Formula, Symmetry, Case, Theory, Remark, Electrical resistivity at 300 K [μΩ-cm], measured
tetragonal Pt2Si, -, "[001] axis strained by +2%, remaining dimensions unchanged", PBEsol, -, 4.4, "Pt2Si (I4/mmm): resistivity 35.2 μΩ cm (film, 295 K, four-point probe)"
Sr2ZnGa3, Pmm2, -, PBEsol, doubtful: it relaxed to a cell whose proportions differ from the given one's by over 8%, 36.4, -